Simulation summary

## PbFCl-type CaHCl [P4/nmm]
r²SCAN+rVV10 results
volume: 16.4 A^3/atom
lab value: volume = 16.96 Å³/atom (diffraction)

## AgP8I [#11]
r2SCAN results
vertical energy spacing from the valence band edge to the next band below: 0.43 eV
smallest splitting between the lowest and next conduction bands near the conduction band minimum: 0.17 eV
minimum splitting between the top two valence bands near the VBM: 0.12 eV
magnitude of the exchange splitting of the conduction band edge: 0.00 eV
energy separation between the VBM and the opposite-spin valence band edge: 0.00 eV
average effective mass of the heavier carrier: 0.34 mₑ